Computed values

VPtTe₄ (P2/m), at p = 6 GPa by PBEsol -> distance from Pt to its farthest first-shell neighbor 2.698 Å, ΔV/V0 -8.433 %
InB₅As₂Sb₄ (P3m1) by r2SCAN -> mass density 5.885 g/cc, average nearest-neighbor distance 2.228 Å, length of lattice vector a 3.745 Å, unit cell dimension c 18.71 Å, average B-site bond length (4 nearest neighbors) 2.261 Å
ZrSSe, ultrathin sheet by LDA -> ionisation energy 5.97 eV
Cu₄FeF₇ (F-43m) by r2SCAN -> net magnetic moment μ 0.00 Bohr magnetons per atom
SnMoS4 (P2/m), on the lattice of SnMoSe4 by SCAN -> density of electronic states g(E) within roughly 0.2 eV on either side of the Fermi level 0.339 states/eV per atom
WMoS4 (R3m) by GFN1-xTB (tight binding) (remark: doubtful: it relaxed to a cell whose proportions differ from the given one's by over 8%) -> calculated E_gap 0.94 eV; vs experiment: Mo0.5W0.5S2 (R3m): optical gap = 1.87 eV (nanostructure, 1 layer, 295 K, reflectance contrast)
alpha-NaAlO2 (R-3m), +2.4% biaxial strain in the (0001) plane, other dimensions held by PBEsol -> average electron effective mass 0.36 mₑ
Ru₂Co₃Cu₅ (P-6m2) by PBE -> net magnetic moment μ 0.38 Bohr magnetons per atom